Within LDA, Ti4CN3 (C2/m) (remark: doubtful: it includes the strain energy of another functional's geometry) is found to have a formation enthalpy of -1.88 eV per atom.
Within r2SCAN, chalcopyrite ZnGeP2 is found to have an effective mass of electrons of 0.36 m₀.
Within PET-OMat-S (machine-learned potential), gold mercury lead phosphide (AuHgPbP2) (Cm) (uniaxially strained by -3.6% along [001]) is found to have a volume per atom of 23.2 Å^3/atom.
InGaO3 (C2/m) was studied in HSE06@PBE, where its calculated minimum direct energy gap equals 3.102 eV. Experimentally, InGaO3 (C2/m) has a band gap of 3.3 eV (β-Ga2O3 type, approximate).
Within PBEsol+U, lanthanum bismuth scandium oxide (LaBiSc2O6) (R32) (constrained to the LaBiAl2O6 lattice) is found to have a calculated minimum direct energy gap of 2.150 eV.
Within PBE, Ta2VMn3Ga3 intermetallic (Ima2) is found to have a volume per atom of 14.5 Å^3/atom.
Fe3CoNi3 intermetallic (Cm) was studied in LDA, where its near-Fermi-level density of states (DOS, window half-width ≈ 0.2 eV) equals 1.085 states/eV per atom, its near-EF spin polarization equals -46.56 % and its maximum site-projected spin moment equals 2.446 μB.
IF3 (Cmc2_1) was studied in LDA (remark: doubtful), where its calculated bandgap equals 0.97 eV.
Within PW91, manganese cobalt nitride (Mn2Co2N) (Cmmm) is found to have a near-Fermi-level density of states (DOS, window half-width ≈ 0.2 eV) of 0.702 states/eV per atom, a near-EF spin polarization of 29.85 % and a maximum site-projected spin moment of 2.457 μB.
willemite-II Si3N4 was studied in TPSS (remark: doubtful: it includes the strain energy of another functional's geometry), where its structural energy difference relative to the P31c form equals 89.89 meV/atom.
Zr2Fe3Ga intermetallic (P6_3/mmc) was studied in PW91, where its near-Fermi-level density of states (DOS, window half-width ≈ 0.4 eV) equals 0.703 states/eV per atom, its near-EF spin polarization equals -3.17 % and its maximum site-projected spin moment equals 1.647 μB.
tetragonal Al3Zr was studied in optB88-vdW, where its volume per atom equals 17.5 Å^3/atom. In experiments on it, the volume is 17.34 Å³/atom (diffraction).
Within PBE, Sc3Co2PtSn3 intermetallic (P-62m) is found to have a magnetic moment of 0.00 Bohr magnetons per atom.
Within LDA, palladium ruthenium nickel germanide (Pd2RuNiGe2) (P-6m2) (remark: doubtful: it includes the strain energy of another functional's geometry) is found to have a formation enthalpy of -0.24 eV per atom.
GeSnS2Se2 (P3m1) was studied in r2SCAN (remark: doubtful: it includes the strain energy of another functional's geometry), where its formation enthalpy equals -0.30 eV per atom.
Within rev-vdW-DF2, hafnium zirconium oxide (HfZr3O8) (P-4m2) ((001)-plane biaxial strain: +0.8%) is found to have a volume per atom of 11.4 Å^3/atom.